{"compound": "GeBi2Se2Te2", "system": "sheet", "method": "rVV10", "average nearest-neighbor distance [Å]": 2.957, "thickness between the outermost atoms [Å]": 11.18, "a-axis lattice constant [Å]": 4.251, "average distance from the Bi site to its 6 nearest neighbors [Å]": 3.138}
{"compound": "K₆ZnS₄", "space_group": "P6₃mc", "system": "uniaxial [112̄0] strain of +0.75%", "method": "DFT (r2SCAN)", "remark": "doubtful", "directional harmonic mean hole mass ⟨1/mh*⟩⁻¹ [m0]": 1.579}
{"compound": "Na₃TaO₈", "space_group": "I4̄2m", "method": "MACE-MPA-0 (machine-learned potential)", "remark": "doubtful: it relaxed to a cell whose proportions differ from the given one's by over 8%; without LO-TO splitting", "highest-frequency Γ mode without LO–TO splitting [cm^-1]": 857}
{"compound": "tetragonal BaTiO₃", "space_group": "P4mm", "experiment": "volume = 12.81 Å³/atom (298 K, diffraction)", "method": "DFT (LDA)", "cell volume per atom [Å³ per atom]": 12.3}
{"compound": "Bi2FeAlO6", "space_group": "C2/m", "system": "at 2 GPa", "method": "AM05", "remark": "doubtful", "net spin moment [μ_B/atom]": 0.25}
{"compound": "Y₆ScGaN₈", "space_group": "P2/m", "system": "-2.4% (001) biaxial strain", "method": "DFT-PBEsol", "calculated band gap Eg [eV]": 0.16}
{"compound": "GeSi₂O₆", "space_group": "C222", "system": "uniaxial [001] strain of -2.25%", "method": "PBE+D3(BJ)", "strain energy [meV atom⁻¹]": 1.516, "uniaxial tensile stress (negative in compression) [GPa]": -1.420}
{"compound": "VCrB₇C", "space_group": "Pm", "system": "+0.75% (001) biaxial strain", "method": "DFT-PBE", "calculated band gap Eg [eV]": 0.00}
{"compound": "Sn₂VSe₆", "system": "nanosheet, biaxially strained in plane by +0.75%", "method": "DFT-PBE", "work function φ [eV]": 5.66}
{"compound": "NaAlSi", "space_group": "P4/nmm", "experiment": "band gap = 0 eV (a metal, no gap)", "method": "DFT (LDA)", "calculated band gap Eg [eV]": 0.00}
{"compound": "GaAlB₂N₄", "space_group": "P3m1", "method": "DFT-PBE", "electron band mass [m0]": 0.73}
{"compound": "AlBN2", "space_group": "P-3m1", "system": "at 3 GPa", "method": "revPBE+D3(BJ)", "cell volume per atom [Å³ per atom]": 10.7}